Calculated properties

At the r2SCAN+D3(BJ) level, VReSe3Te (space group Pm) (-3% biaxial strain in the (001) plane) shows a computed E_gap of 0.00 eV.
According to r2SCAN, AgSbSe (space group Pnma) (+0.8% strain applied along the [001] axis) has a computed Eg (direct) of 0.156 eV.
At the B1WC level, SnAs4Se7 (space group P-3m1) (+1.2% strain applied along the [11-20] axis) shows a computed E_gap of 0.70 eV.
According to MS2, ordered Ba0.5Ca0.5TiO3 (space group P4/mmm) (remark: doubtful: it includes the strain energy of another functional's geometry) has a ΔHf of -3.32 eV/atom.
According to PBEsol, InAuO2 (space group R-3m) has a frequency of the lowest Γ-point optical mode (negative values denote imaginary frequencies) of 96.00 1/cm.
According to r2SCAN, YCoNi3Sn6 (space group Cm) (-1% biaxial strain in the (001) plane) has a maximum first-shell bond length around yttrium of 3.711 Å and a strain perpendicular to the (001) plane of 1.538 %.
At the PBEsol level, PtCu3 (space group Pm-3m) (+3% uniaxial strain along [110], other dimensions held) (remark: doubtful) shows a mean Fermi velocity ⟨vF⟩ of 5.256 10⁵ m/s.
According to r2SCAN, Hf4AlC2As (space group P-6m2) (on the lattice of Hf4SnC2As) has a mean nearest-neighbour distance of 2.450 Å and a mean Al-site bond distance (CN = 12) of 3.202 Å.
At the r2SCAN level, Pt2RhFe5 (space group I4/mmm) ((001) in-plane biaxial strain of +2%, no out-of-plane cell relaxation) shows a computed E_gap of 0.00 eV.
According to r2SCAN, In5CoYb (space group P4/mmm) has a cell volume per atom of 21.9 Å³/atom. Measurements on it find a volume of 22.07 Å³/atom (diffraction).
According to PBEsol, Mo4Cr7NbV2Ta2 (space group I-42m) has a ΔHf of 0.04 eV/atom.
At the LDA level, AgAuS2 (space group C2/m) (+1.5% biaxial strain in the (010) plane) shows a density of states within about 0.2 eV of the Fermi energy of 0.119 states/eV per atom.
According to PBEsol, InCd2AgSe4 (space group Cm) has a cell volume per atom of 27.8 Å³/atom.
According to HSE06, FeBaO2H (space group P4/mmm) (up-up-down magnetic order) has a magnetization M of 0.33 Bohr magnetons per atom.
According to PBEsol, Sb3NbO7 (space group C222_1) has a harmonic mean of the directional hole effective masses of 0.954 m₀.
According to PBEsol, IrLa6O12 (space group R-3) has an a-axis length of 10.22 Å, a c-axis length of 9.845 Å, a calculated density of 6.809 g/cm^3 and a mean nearest-neighbour distance of 2.189 Å.